First-principles data

We ran r2SCAN+rVV10 on BaHgTe2 in C2/m and found that its magnetic moment per atom is 0.0 Bohr magnetons per atom.
When MnSiTe3 in No. 148 is calculated with r2SCAN+rVV10, the average volume per atom is 28 Å³/atom.
We ran r2SCAN, of the electrons alone, at long wavelengths on LiAlSiO4 in No. 7 and found that its refractive index n is 1.567 and its double refraction is 0.014. When LiAlSiO4 (eucryptite) is measured, the size of the birefringence is 0.014 (at 589 nm). When LiAlSiO4 (α-eucryptite) is measured, the refractive index is 1.572 (single crystal, at 589 nm, single value).
We ran r²SCAN on TiFe7 in Im-3m and found that its average volume per atom is 12 Å³/atom.
We ran r2SCAN+rVV10 on Zr2SnS6 in No. 162 and found that its computed smallest direct band-gap energy Eg,dir is 1.07 eV.
We ran r²SCAN on Li3Pd in No. 223 and found that its average volume per atom is 15 Å³/atom. Experimentally, Li3Pd (Fm-3m) has a volume of 14.80 Å³/atom (diffraction).
We ran PBE on Cs2SrTl4Bi2 in No. 139 and found that its E_form is -0.3 eV atom⁻¹.
When Gd3CuO6 in P-1 is calculated with r²SCAN, the first-stage gravimetric O2 release capacity is 1.3 %.